{"compound": "gold (Au)", "system": "biaxially strained by +1.5% in the (001) plane", "method": "EAM (force field)", "volume per atom [Å3/atom]": 17, "experimental value": "unstrained Au (Fm-3m): volume = 16.88 Å³/atom (293 K, diffraction)"}
{"compound": "Ti4C3N", "space_group": "Pm-3m", "method": "PBEsol", "volume per atom [Å3/atom]": 10}
{"compound": "LiSbO2", "space_group": "P3m1, trigonal", "system": "at p = 2 GPa", "method": "PBE+D3(BJ)", "volume per atom [Å3/atom]": 14}
{"compound": "Al3GaIn2N6", "space_group": "Cm, monoclinic", "system": "biaxially strained by -1.2% in the (001) plane", "method": "PBE", "volume per atom [Å3/atom]": 12}
{"compound": "CeB6", "space_group": "Pm-3m", "system": "+0.5% uniaxial strain along [111]", "method": "SevenNet-l3i5 (machine-learned potential)", "volume per atom [Å3/atom]": 10, "experimental value": "unstrained CeB6 (Pm-3m): volume = 10.16 Å³/atom (338 K, diffraction)"}
{"compound": "TaC", "space_group": "P63/mmc", "method": "PET-MAD-S 1.6 (machine-learned potential)", "volume per atom [Å3/atom]": 13, "experimental value": "TaC (Fm-3m): volume = 11.04 Å³/atom (diffraction)"}
{"compound": "hafnium oxide (HfO2)", "space_group": "P42/nmc, tetragonal", "system": "biaxially strained by +0.75% in the (001) plane", "method": "PET-OMAD-S (machine-learned potential)", "volume per atom [Å3/atom]": 11, "experimental value": "unstrained HfO2 (P21/c): volume = 11.53 Å³/atom (diffraction)"}
{"compound": "H2PtO2", "space_group": "P-3m1, trigonal", "method": "LDA", "volume per atom [Å3/atom]": 8}
{"compound": "NiFeMn2", "space_group": "P4/mmm, tetragonal", "method": "PBE+rVV10L", "volume per atom [Å3/atom]": 12}
{"compound": "W2Sn2S7Se", "space_group": "Pm", "method": "r2SCAN+D3(BJ)", "volume per atom [Å3/atom]": 21}
{"compound": "ZnCdGeO4", "space_group": "Imma, orthorhombic", "system": "biaxially strained by +1% in the (010) plane", "method": "MACE-MPA-0 (machine-learned potential)", "volume per atom [Å3/atom]": 12}
{"compound": "La4RhNi6Sb6", "space_group": "Im-3m", "method": "PBE", "volume per atom [Å3/atom]": 21}
{"compound": "PdPtGeSi", "space_group": "P21/m, monoclinic", "method": "PBE", "volume per atom [Å3/atom]": 16}
{"compound": "ordered Ge0.1Si0.9", "space_group": "I-4, tetragonal", "system": "biaxially strained by -2.4% in the (001) plane", "method": "Tersoff (force field)", "volume per atom [Å3/atom]": 20}
{"compound": "WSSe", "space_group": "P3m1, trigonal", "method": "MACE-MPA-0+D3(BJ) (machine-learned potential)", "volume per atom [Å3/atom]": 19}
{"compound": "NbY3O7", "space_group": "Cmmm, orthorhombic", "method": "SevenNet-0 (machine-learned potential)", "volume per atom [Å3/atom]": 14}
{"compound": "ordered AlP0.5As0.5", "space_group": "P-4m2, tetragonal", "method": "PBE", "volume per atom [Å3/atom]": 22}
{"compound": "Zr6Ba2BCl17", "space_group": "I4/m, tetragonal", "method": "PET-MAD-S 1.6 (machine-learned potential)", "volume per atom [Å3/atom]": 26, "experimental value": "volume = 25.01 Å³/atom (diffraction)"}
{"compound": "NiPtRu2Si4", "space_group": "Pm, monoclinic", "method": "MACE-MPA-0 (machine-learned potential)", "volume per atom [Å3/atom]": 14}
{"compound": "FePt3", "space_group": "P4/mmm", "system": "+0.8% uniaxial strain along [001]", "method": "PBEsol", "volume per atom [Å3/atom]": 14, "experimental value": "unstrained FePt3 (Pm-3m): volume = 14.42 Å³/atom (diffraction)"}
{"compound": "MgAl", "space_group": "P4/mmm", "method": "PBE", "volume per atom [Å3/atom]": 19}
{"compound": "PdPtSi2", "space_group": "Pmc21, orthorhombic", "system": "under uniaxial strain of +0.75% in the [010] direction", "method": "MACE-MPA-0 (machine-learned potential)", "volume per atom [Å3/atom]": 15}
{"compound": "boron sulfide (B2S3)", "space_group": "R-3c, rhombohedral", "method": "rev-vdW-DF2", "volume per atom [Å3/atom]": 18, "experimental value": "B2S3 (P21/c): volume = 20.04 Å³/atom (diffraction)"}
{"compound": "InN", "space_group": "F-43m", "system": "-1% biaxial strain in the (001) plane", "method": "LDA", "volume per atom [Å3/atom]": 15, "experimental value": "unstrained InN (P63mc): volume = 15.39 Å³/atom (diffraction)"}